DFT results

Formula, Symmetry, System, Theory, Remark, Result, measured
AlAsGaSb, P3m1, "biaxial ε_∥ = -1%, (0001) plane", DFT (PBE), -, volume per atom 26.6 Å³ per atom, -
Cs2PtGe2, P-3m1, -, DFT (PBE), -, volume per atom 47.8 Å³ per atom, -
AlGaN3Sc, P3m1, -, PET-OMAD-S (machine-learned potential), -, volume per atom 12.0 Å³ per atom, -
S4Sc2Zn, Fd-3m, -, DFT (PBEsol), -, computed minimum direct band gap 0.381 eV, "band gap 2.07 eV (powder, diffuse reflectance)"
Gd6Ge7Ni16, Fm-3m, -, PBE+U, -, magnetic moment per atom 1.52 μB/atom, -
Fe2Mn, Fmmm, -, PET-OMat-S (machine-learned potential), -, Voigt–Reuss–Hill shear modulus 78.52 GPa; VRH Young's modulus 204.0 GPa; Poisson's ratio ν_H in the Hill approximation 0.299; longitudinal wave velocity of the polycrystalline aggregate 5.772 km s⁻¹; shear sound speed (polycrystalline) 3.092 km s⁻¹; elastic Debye temperature θ_D 459.1 K, -
S2Zr, P-3m1, -, PBE+D3(BJ), without LO-TO splitting, top zone-centre optical mode 324 cm⁻¹, highest zone-centre phonon 335 cm⁻¹ (Raman at room temperature)
Cd3MgO6Zn2, Cm, "biaxial ε_∥ = -0.8%, (001) plane", DFT (PBE), -, unit cell dimension a 18.23 Å; b 3.414 Å; unit-cell edge length c 5.504 Å; D_calc 5.705 g/cm3; mean NN distance 2.059 Å; minimum first-shell coordination distance d_min of Zn 1.975 Å, -